Computed values

| crystal | symmetry | case | theory | remark | theoretical band gap [eV] | expt. |
|---|---|---|---|---|---|---|
| Sr2SnS3F2 | Pnma | - | r²SCAN0 | - | 4.3 | Sr2SnS3F2 (orthorhombic): band gap = 3.06 eV |
| orthorhombic zinc monoantimonide | - | - | rev-vdW-DF2 | - | 0.0 | band gap = 0.53 eV (orthorhombic Pbca) |
| Cr2O3 | R-3c | - | r²SCANh | - | 4.0 | band gap = 3.4 eV |
| α-germanium selenide | No. 62 | - | AM05 | - | 0.6 | band gap = 1.2 eV (optical) |
| monoclinic K₄Ge(P₂S₆)₂ | No. 15 | on the r2SCAN+rVV10 structure | HSE | - | 3.2 | K4Ge(P2S6)2 (monoclinic): band gap = 3.0 eV (single crystal) |
| defect chalcopyrite cadmium thiogallate | - | - | r²SCAN+D3 | - | 2.8 | band gap = 3.44 eV (defect chalcopyrite, 298 K) |
| orthorhombic ErBiW₂O₉ | No. 62 | - | HSEsol | 4f levels left out | 4.0 | - |
| chalcopyrite manganese germanium diarsenide | - | on the r2SCAN structure | PBEsol+DMFT at 600 K, paramagnetic | - | 0.6 | - |
| monoclinic lithium azide | No. 12 | - | BLYP | - | 3.7 | - |
| Cu2ZnSiS4 | Pmn21 | - | HSEsol | - | 2.7 | band gap = 3.04 eV (orthorhombic, wurtzite-derived) |
| monoclinic zinc phosphorus trisulfide | No. 12 | - | HSEsol | - | 3.2 | band gap = 3.5 eV |
| chalcopyrite lithium gallium telluride | - | on the r2SCAN+rVV10 structure | QSGW | - | 3.4 | band gap = 2.41 eV |
| rock-salt rubidium hydride | - | - | r²SCANh | - | 3.9 | optical gap = 4.91 eV (at an unstated temperature, by optical transmission) |
| KYbSiS4 | P21 | - | RPBE | - | 0.1 | KYbSiS4 (monoclinic): band gap = 2.34 eV (single crystal) |
| orthorhombic CsLu₇Se₁₁ | No. 64 | on the r2SCAN+rVV10 structure | CAM-B3LYP | - | 4.9 | - |
| stibnite (antimony trisulfide) | - | on the r2SCAN+rVV10 structure | HSE06 with spin-orbit coupling | - | 1.8 | band gap = 1.62 eV |
| cadmium tin phosphide chalcopyrite | - | on the r2SCAN+rVV10 structure | QSGW | - | 1.3 | band gap = 1.15 eV (chalcopyrite) |
| triclinic LiAl(PO₄)(OH) | No. 2 | - | GGA-PBE | - | 5.7 | - |
| monoclinic NaSmP₂S₆ | No. 14 | on the r2SCAN structure | G₀W₀@PBE | 4f levels left out | 4.2 | - |
| spinel tin nitride | - | on the r2SCAN structure | r²SCAN with spin-orbit coupling | - | 0.9 | band gap = 1.6 eV (powder, soft X-ray absorption and emission spectroscopy) |
| cubic zinc disulfide | No. 205 | - | revPBE+D3 | - | 1.5 | band gap = 2.7 eV |
| rock-salt strontium telluride | - | - | revPBE | - | 1.9 | smallest direct gap = 3.6 eV (optical spectroscopy) |
| tetragonal KAg₂SbS₄ | No. 121 | - | r²SCAN+D3 | - | 0.6 | - |
| corundum-type Mg₄Ta₂O₉ | - | - | HSE | - | 6.0 | - |